Simulation summary

We ran DFT-PBE on CGa2S [R3m] (uniaxial strain ε = -1% along [0001]) (remark: doubtful) and found that its static permittivity is 13.1. When In2N5Sc3 [R-3m] is calculated with DFT-PBEsol, the hole mass (harmonic mean over directions) is 0.401 m_e. When InGaO3 [R-3] (+2.4% biaxial strain in the (0001) plane) is calculated with PET-MAD-S 1.6 (machine-learned potential), the volume is 11.4 Å³/atom. As measured, unstrained InGaO3 (P63/mmc) has a volume of 11.42 Å³/atom (diffraction). We ran MACE-MPA-0 (machine-learned potential) on In2GaAlN4 [P3m1] and found that its volume is 13.6 Å³/atom. We ran DFT-HSE06 on AlAs6Ga2In3 [P3m1] and found that its theoretical smallest direct gap is 0.791 eV. When O6SnSr2Ti [Pmm2] (same cell size and shape as Ba2TiSnO6) is calculated with DFT-HSE06, the theoretical smallest direct gap is 4.439 eV. When CoTi2 [Fm-3m] is calculated with DFT-PBE, the bulk modulus is 131 GPa. We ran EAM (force field) on L10 AuCu (under biaxial strain of +2% in the (001) plane) and found that its lowest optical phonon at the zone centre (negative if imaginary) is 150.4 cm⁻¹.